crystal  space group  case  functional  mean atomic volume [Å³ per atom]  measured
Pd3Ga2B  Pmm2, #25  -  HISS+SOC  14  -
Ca4Ga6O13  I-43m, #217  -  TM  16  -
W3Se2Te4  P-6m2, #187  -2.4% uniaxial strain along [0001]  rVV10  25  -
BeZn2Se2Te  P3m1, #156  -  LDA  22  -
MgCd3S2Se2  Pm, #6  -  r²SCAN  26  -
La2AlCd  P4/mmm  -  PET-OMat-S (machine-learned potential)  29  -
LaAgO2  P63/mmc, #194  -  OFR2  19  -
L12 Pd3Sn  Pm-3m, #221  +3.6% biaxial strain in the (001) plane  PBEsol  16  unstrained Pd3Sn (Pm-3m): volume 15.61 Å³/atom (diffraction)
titanium nitride bromide (TiNBr)  R-3m, #166  -1% uniaxial strain along [11-20]  optB88-vdW  16  unstrained TiNBr (Pmmn): volume 18.26 Å³/atom (diffraction)
Ti4Si3Pt  Cmmm  -  PET-MAD-S 1.6 (machine-learned potential)  14  -
MgHg4S4Se  R3m, #160  -  HISS  26  -
BaSrCuO2Se  I4/mmm, #139  -  OFR2  19  -
LaNi2Al3  P6/mmm, #191  -  HSE06  17  LaNi2Al3 (Cmcm): volume 17.06 Å³/atom (diffraction)
tritin tetroxide (Sn3O4)  P21/c, #14  +1.2% biaxial strain in the (100) plane  r2SCAN+rVV10  16  -
Cu2Ga4As2Se3S  C2, #5  -  r2SCAN+D3(BJ)  21  -
AgIn2NiBiSb  C2, #5  -  r²SCAN  22  -